Experimentally, GaS (P63/mmc) has a volume of 21.57 Å³/atom (diffraction). When hexagonal gallium monosulfide (starting from the P63/mmc structure) is calculated with PBE+D4, the V/N is 21 Å^3/atom.
We ran PBEsol on Sc6GaC2Bi (space group P4/mmm) and found that its V/N is 18 Å^3/atom.
In the lab, PtBi2 (Pa-3) shows a volume of 25.09 Å³/atom (diffraction). We ran LAK on PtBi2 (space group P31m) and found that its V/N is 30 Å^3/atom.
We ran PET-OMat-S (machine-learned potential) on CoCuAl2 (space group P4/mmm) (at 2.5 GPa) and found that its V/N is 12 Å^3/atom.
In experiments on FeNi (P4/mmm), the volume is 11.49 Å³/atom (diffraction). When L10 FeNi (space group P4/mmm) is calculated with MEAM (force field), the V/N is 12 Å^3/atom.
When tetragonal barium dicarbide is calculated with PBE, the V/N is 23 Å^3/atom.
We ran MACE-MPA-0 (machine-learned potential) on Ti3SrBa2O9 (space group P4/mmm) (uniaxial strain ∥ [001]: +0.5%) and found that its V/N is 13 Å^3/atom.
We ran PET-MAD-S 1.6 (machine-learned potential) on HfSi5C4Ge2 (space group Pmm2) (-1.6% biaxial strain parallel to (100)) and found that its V/N is 14 Å^3/atom.
When AlInO3 (space group R32) is calculated with PBEsol, the V/N is 11 Å^3/atom.
We ran r2SCAN on TiBaTe3 (space group P6_3/mmc) (-2% biaxial strain parallel to (0001)) and found that its V/N is 32 Å^3/atom.
We ran LDA on Ge2SSe (space group Pmc2_1) (+1.5% biaxial strain parallel to (001)) and found that its V/N is 21 Å^3/atom.
As measured, unstrained ScBO3 (R-3c) has a volume of 9.93 Å³/atom (diffraction). We ran MACE-MPA-0 (machine-learned potential) on calcite-type scandium orthoborate (+2.4% biaxial strain parallel to (0001)) and found that its V/N is 11 Å^3/atom.